Calculated properties

HSE06+D3(BJ) gives C4H6N4O3S2 (P-1) (-1.5% biaxial strain in the (100) plane, other dimensions held) (remark: doubtful) a hole mass (harmonic mean over directions) of 6.287 m_e. HSE06+D3(BJ) predicts that HfTaS₂Se₂ (C2/m) ((100) plane strained biaxially by -2.25%) has a density of states within about 0.2 eV of the Fermi level of 0.237 states/eV per atom. DFT-r2SCAN predicts that Co₄Pd₃Cu (Immm) has a density of states within about 0.2 eV of the Fermi level of 0.715 states/eV per atom, a spin polarisation near the Fermi level of -67.79 % and a largest spin moment on one atom of 2.069 μB. rVV10 gives C₃₂H₃₀O₈S₂ (P1̄) (at 1 GPa) a volume of 9 Å³/atom. In experiments on C32H30O8S2 (P-1) at ambient pressure, the volume is 9.78 Å³/atom (100 K, diffraction). DFT-PBEsol gives CaAu₅Si₂ (Immm) (uniaxially strained by -0.5% along [010]) a theoretical band gap of 0.0 eV. DFT-r2SCAN predicts that Nb₃PdO₈ (Cm) has an energy of formation of -2.4 eV/atom. r2SCAN+D3(BJ) predicts that C₈H₁₀N₂O₃ (Cc) (at 2 GPa) has a theoretical smallest direct gap of 2.672 eV. DFT-HSE06 gives In₄AlP₃SbAs (Cm) (P1 configuration, 67% heteroatomic pairs) an energy of formation of -0.3 eV/atom. DFT-HSE06 predicts that cubic AlN (F4̄3m) (applied [110]–[001] shear of +1.5%) has a theoretical band gap of 4.5 eV. In experiments on unstrained AlN (zincblende, F-43m), the band gap is 5.34 eV. DFT-r2SCAN predicts that P₄SiSe₈ (F4̄3m) has a hole mass (harmonic mean over directions) of 0.451 m_e. DFT-HSE06 gives C₆H₁₈Br₂N₂Pd (C2/m) a theoretical band gap of 3.5 eV. DFT-PBEsol gives alpha-B (R-3m) (+1.6% uniaxial strain along [11-20], other dimensions held) (remark: doubtful) a mean electron mass of 0.69 m_e. In the lab, unstrained B (β-rhombohedral, R-3m) shows an electron mass of 4.5 m_e. AK13 predicts that MgZn₅S₄Se₂ (P3m1) (at 2 GPa) has a hole mass (harmonic mean over directions) of 0.599 m_e. DD-r2SCANH predicts that C₈H₆I₄ (P1̄) has a theoretical band gap of 4.2 eV. DFT-r2SCAN gives B20 MnSi (P2₁3) ((110) plane strained biaxially by +0.5%) a net moment of 1.0 μB/atom. In experiments on unstrained MnSi (B20, P213), the saturation moment per atom is 0.2 μB (spontaneous moment per Mn; helimagnetic in zero field). DFT-r2SCAN gives Ag₂CdS₂ (P2₁/c) a bulk modulus of 68 GPa.